How well do first-principles methods describe ThCr2Si2-type GdIr2Si2?

Lattice constant a: calculated: DFT (PBEsol) 4.044 Å | experiment: 4.06 Å (X-ray diffraction)
Lattice constant c: calculated: DFT (PBEsol) 9.96 Å | experiment: 9.93 Å (X-ray diffraction)